Calculated properties

compound & space group & system & theory & remark & result & experiment \\
\hline
ScPdZn & Cmcm & - & PET-MAD-S 1.6 (machine-learned potential) & - & formation energy -0.75 eV/atom & - \\
tetragonal HfTiO4 & #119 & (100) surface plane, 5.9 Å thick & PBEsol+U & - & surface energy 1.02 J/m2 & - \\
trigonal InGa2N3 & #156 & substitutional Sn on the In site (SnIn) (site 1 of 2), substitution level 1/6 & DFT-PBEsol & - & substitution energy 0.26 eV & - \\
orthorhombic FePtNi2 & #47 & - & PET-OMat-S (machine-learned potential) & - & volume 12.4 Å³/atom & - \\
orthorhombic IrSbS & #31 & (100) surface plane, 9.6 Å thick & PET-MAD-S 1.6 (machine-learned potential) & - & surface energy 1.58 J/m2 & - \\
rhombohedral IrAuIn4 & #166 & - & DFT-PBE & - & density of states within about 0.2 eV of the Fermi level 0.433 states/eV per atom & - \\
baddeleyite-type TiO2 & P21/c & (001) surface, 10.0 Å film & DFT-HSE06 & - & ionization potential 8.65 eV & TiO2 (P42/mnm): ionisation energy = 7.36 eV (single crystal, (001) face, photoelectron spectroscopy) \\
In2BN3 & Cmc21 & - & DFT-PBEsol & - & formation energy -0.28 eV/atom & - \\
monoclinic In2GaAl3P3As3 & #8 & - & DFT-r2SCAN & doubtful: it includes the strain energy of another functional's geometry & energy of mixing from GaAlPAs and InAlPAs in the R3m structure -1.948 meV/atom & - \\
NaBiS2 & Fdd2 & (100) surface, 9.9 Å film & HSE06@PBE & - & computed smallest direct gap 1.498 eV & NaBiS2 (alloy, Fm-3m): band gap = 1.4 eV (nanostructure, optical absorption) \\
B31 NiSi & - & (001) surface plane, 11.2 Å thick & DFT-PBE & - & computed band gap 0.00 eV & bulk NiSi (Pnma): band gap = 0 eV (metallic, no gap) \\
rhombohedral Al2CTe & #160 & neutral vacant C site (VC), 28-atom host supercell & PBE+D3(BJ) & doubtful: the moment doesn't fit the electron count, so bands are partly filled on this k-mesh & computed gap between filled and empty levels 0.000 eV & - \\